Computed values

crystal	symmetry	case	theory	average volume per atom [Å3/atom]	expt.
ordered Mg0.5Cd0.5S	P-4m2	-1.2% equibiaxial strain in (001)	PET-OMat-S+D3(BJ) (machine-learned potential)	23.5	-
BHf2Se	R3m	-	MACE-MPA-0 (machine-learned potential)	17.0	-
ClScSe	P6_3mc	-	rVV10	25.1	-
Cu3Ti	P6_3/mmc	-	r2SCAN meta-GGA	12.8	-
P2Se3	P-3m1	-	DFT-LDA	19.9	-
NW2	Pmmn	-	r2SCAN meta-GGA	12.1	-
GeO2	C2/m	-	r2SCAN meta-GGA	9.8	GeO2 (P42/mnm): volume = 9.23 Å³/atom (diffraction)
NOSb	I2_12_12_1	-	DFT (PBEsol)	19.9	-
CaGe2MgPt	I-4m2	-	r2SCAN+SOC	19.2	-
FePtNi	I4mm	+1.6% biaxial strain in the (110) plane	MS1	12.7	-
RuTa5	Cmmm	+4.5% uniaxial deformation along [100]	HSE06 hybrid DFT	17.4	-
CsK3GaI5	P1	-	r2SCAN meta-GGA	46.4	-
CsAlMo2O8	P-3m1	-	r2SCAN meta-GGA	18.1	volume = 17.87 Å³/atom (diffraction)
Ba6Ca3MgSr2	Imm2	+1.5% uniaxial deformation along [100]	GAM	52.9	-
SeSn3Te2	C2/m	-	r2SCAN meta-GGA	30.5	-
ordered HgSe0.75Te0.25	R-3m	-	r2SCAN meta-GGA	24.7	-
Al3AsGaSb3	Amm2	under 1 GPa pressure	PET-OMAD-S (machine-learned potential)	27.0	-
ordered Mg0.5Zn0.5O	Pmmn	+3% equibiaxial strain in (100)	r2SCAN meta-GGA	9.9	-
Ir5PZr	P4/mmm	-	DFT (PBEsol)	14.8	-
CdCu2GeSeTe3	Cm	-	HSE06 hybrid DFT	27.5	-
CsLaS2	R3m	-	PET-MAD-S 1.6+D3(BJ) (machine-learned potential)	32.1	-
Au2Mo3Ta	Amm2	-	PET-OMat-S (machine-learned potential)	16.7	-
Co3NPt	Pm-3m	-	OFR2	10.6	-
MoS3SeW	P3m1	+1.2% uniaxial deformation along [0001]	r2SCAN+D3(BJ)	18.7	-